According to HISS, orthorhombic Ag1 Sb2 Sn1 in Cmmm has an average volume per atom of 26.0 A^3/atom.
At the HSE12s level, tetragonal As2 Ni2 Sr1 in I4/mmm ((100) plane strained biaxially by +1.5%) shows an average volume per atom of 17.7 A^3/atom.
At the r2SCAN level, rhombohedral Pd3 Se1 Te1 in R3 shows an average volume per atom of 20.1 A^3/atom.
According to LDA, beta-PdCu has an average volume per atom of 12.6 A^3/atom. In experiments on PdCu (Pm-3m), the volume is 13.34 Å³/atom (diffraction).
At the PBEsol level, rhombohedral Al3 As3 In4 P4 in R3m shows an average volume per atom of 24.3 A^3/atom.
According to r2SCAN-L, hexagonal N1 Si1 Ti2 in P63/mmc has an average volume per atom of 12.3 A^3/atom.
According to r2SCAN+rVV10, trigonal Hf3 Se5 Te1 in P3m1 has an average volume per atom of 26.1 A^3/atom.
At the SCAN+rVV10 level, monoclinic Ba2 O6 Sr1 Zn3 in C2 shows an average volume per atom of 16.0 A^3/atom.